Within DFT (PBEsol), Pt7Ag in Fm-3m is found to have a bulk modulus B of 266 GPa.
Experiment gives Ir0.5Pt0.5 (fcc solid solution, Fm-3m) a bulk modulus of 321 GPa (300 K, synchrotron XRD in diamond anvil cell). Within r2SCAN meta-GGA, PtIr in I4$_1$/amd, #141 is found to have a bulk modulus B of 326 GPa.
Experimentally, ScSb (Fm-3m) has a bulk modulus of 58 GPa (powder, synchrotron X-ray diffraction under pressure). Within HISS, ScSb in P63/mmc (started as NiAs type) is found to have a bulk modulus B of 73 GPa.
MoCaS$_4$ in I4$_1$/a, #88 was studied in PET-MAD-S 1.6 (machine-learned potential), where its bulk modulus B equals 42 GPa.
Within PET-OMat-S (machine-learned potential), Mo2RuTe4 in P-1 is found to have a bulk modulus B of 40 GPa.
FeRbF$_6$ in R-3m, #166 (in the RbRuF$_6$ lattice) was studied in DFT (PBEsol), where its bulk modulus B equals 10 GPa.
Within DFT (PBEsol), SnIrMnZr in F-43m, #216 (in the TiMnIrSn lattice) (remark: doubtful) is found to have a bulk modulus B of 303 GPa.
Within SevenNet-l3i5 (machine-learned potential), Pb2NbIrO6 in Fm-3m (on the lattice of Ba2NbIrO6) is found to have a bulk modulus B of 171 GPa.
PbGe$_{14}$Si in P3m1, #156 was studied in PET-OMat-S (machine-learned potential), where its bulk modulus B equals 53 GPa.
Li3AgLu4Se8 in P-3m1 was studied in PET-OMat-S (machine-learned potential), where its bulk modulus B equals 45 GPa.
Within DFT (PBEsol), Mg2TiPb in P4/mmm (on the lattice of Mg2TiHg) is found to have a bulk modulus B of 89 GPa.
Ge7Sn in P-43m was studied in GFN1-xTB (tight binding), where its bulk modulus B equals 69 GPa.
Within PET-OMAD-S+D3(BJ) (machine-learned potential), MgHgBeS3 in P3m1 is found to have a bulk modulus B of 68 GPa.
Ga$_2$In$_2$PAsSb$_2$ in Amm2, #38 was studied in MACE-MPA-0 (machine-learned potential), where its bulk modulus B equals 50 GPa.
Within DFT (PBEsol), CdNaF$_3$ in R3c, #161 is found to have a bulk modulus B of 57 GPa.
BiGa$_2$Sr$_2$ in Cmmm, #65 was studied in MACE-MPA-0 (machine-learned potential), where its bulk modulus B equals 32 GPa.
Within DFT (PBEsol), YCaPTe in R3m, #160 is found to have a bulk modulus B of 60 GPa.
Nb3W in Immm was studied in HSE06 hybrid DFT, where its bulk modulus B equals 211 GPa.
Within MACE-MPA-0 (machine-learned potential), Sn$_4$InPd$_2$Au in P-3m1, #164 is found to have a bulk modulus B of 68 GPa.
TiPdAl in P63/mmc was studied in optB88-vdW, where its bulk modulus B equals 140 GPa.
BiSnInCu$_3$ in R3, #146 was studied in PET-OMAD-S (machine-learned potential), where its bulk modulus B equals 76 GPa.
Within MACE-MPA-0 (machine-learned potential), Al$_3$Au$_5$ in P4/mmm, #123 is found to have a bulk modulus B of 134 GPa.
Measurements on V2Ta (Fd-3m) find a bulk modulus of 200 GPa (C15, at low temperatures). Within DFT (PBEsol), C15 V$_2$Ta is found to have a bulk modulus B of 213 GPa.
Within r2SCAN meta-GGA, Ca2LuNi7P3 in I-4m2 is found to have a bulk modulus B of 132 GPa.
ZnCa$_2$S$_3$ in P-3m1, #164 was studied in DFT (PBEsol), where its bulk modulus B equals 71 GPa.
NbAlCa$_2$O$_6$ in Fm-3m, #225 was studied in vdW-DF2, where its bulk modulus B equals 166 GPa.
Within MACE-MPA-0 (machine-learned potential), In$_5$NAs$_2$Sb$_2$ in R3m, #160 is found to have a bulk modulus B of 49 GPa.
Ru$_7$Fe in Fm-3m, #225 was studied in PET-OMat-S (machine-learned potential), where its bulk modulus B equals 256 GPa.
Experimentally, NbAs (tetragonal, I41md) has a bulk modulus of 180 GPa (high-pressure XRD). Within SevenNet-0 (machine-learned potential), NbAs (niobium monoarsenide) in Cmcm, #63 is found to have a bulk modulus B of 157 GPa.
AlMg$_2$ in C2/c, #15 was studied in r2SCAN meta-GGA, where its bulk modulus B equals 51 GPa.
InSbO$_4$ (indium antimonate) in Cmcm, #63 was studied in PET-OMat-S (machine-learned potential), where its bulk modulus B equals 58 GPa.
Pt$_7$Ti in P-6m2, #187 was studied in DFT (PBEsol), where its bulk modulus B equals 274 GPa.